r²SCAN gives Li₂CaSi in Pmmn, orthorhombic a formation energy of -0.39 eV/atom.
r²SCAN predicts that Hf₃Ir₅B₂ in P4/mbm, tetragonal has a formation energy of -0.89 eV/atom.
r2SCAN+rVV10 gives KGeH₃ in P2₁/m, monoclinic a formation energy of -0.19 eV/atom.
r2SCAN+D4 predicts that LiWSbO₆ in Pbcn, orthorhombic has a formation energy of -2.04 eV/atom.
r²SCAN predicts that Sr2Rh4IrB4 in Fmmm has a formation energy of -0.65 eV/atom.
r2SCAN+rVV10 gives B2S2O9 in C2 a formation energy of -1.78 eV/atom.
r²SCAN gives RbAl₂TaO₆ in R-3, rhombohedral a formation energy of -2.97 eV/atom.
r²SCAN predicts that Ti₃ZnB₄ in P-6m2, hexagonal has a formation energy of -0.84 eV/atom.
vdW-DF-cx predicts that SrSeBr in P2₁/c, monoclinic has a formation energy of -1.81 eV/atom.
r²SCAN gives VNi₂Ir in Pmmn, orthorhombic a formation energy of -0.33 eV/atom.
r2SCAN+rVV10 predicts that Nd2SbTe3 in Pccm has a formation energy of -1.46 eV/atom.
r2SCAN+D4 gives BiBr₃ in Cmcm, orthorhombic a formation energy of -0.74 eV/atom. In the lab, BiBr3 (P21/c) shows a formation enthalpy of -276.1 kJ/mol (298 K).
r²SCAN gives HgCrO4 in Cmcm a formation energy of -1.32 eV/atom.
r²SCAN gives Y2Pt2Pb in P4/mbm a formation energy of -1.14 eV/atom.
PBEsol gives ScFeC₂ in P4/nmm, tetragonal a formation energy of -0.34 eV/atom.
r²SCAN gives ZrNi2P2 in I4/mmm a formation energy of -0.91 eV/atom.
r2SCAN+rVV10 gives CaMgNiH₄ in P2₁3, cubic a formation energy of -0.48 eV/atom.
r2SCAN+rVV10 predicts that LaAl₂Ge₂ in P-3m1, trigonal has a formation energy of -0.55 eV/atom.
r²SCAN predicts that K₃₀CdO₁₆ in Fmmm, orthorhombic has a formation energy of -1.16 eV/atom.
r²SCAN gives Mg₃Sc₂Ge₃O₁₂ in Ia-3d, cubic a formation energy of -2.64 eV/atom.
r2SCAN+rVV10 predicts that Ba₂AsCl in R-3m, rhombohedral has a formation energy of -2.03 eV/atom.
r²SCAN gives CaSO4·2H2O in C2/c a formation energy of -1.70 eV/atom. In experiments on it, the formation enthalpy is -2022.6 kJ/mol for CaSO4(H2O)2 (selenite (gypsum), single crystal, 298 K).
r2SCAN+rVV10 predicts that BiTeCl in Pnma, orthorhombic has a formation energy of -0.70 eV/atom. Experiment gives BiTeCl (P63mc) a formation enthalpy of -165.2 kJ/mol (298 K, from decomposition vapour pressure data).
r2SCAN+rVV10 gives BaCa2Bi2 in Cmc21 a formation energy of -1.12 eV/atom.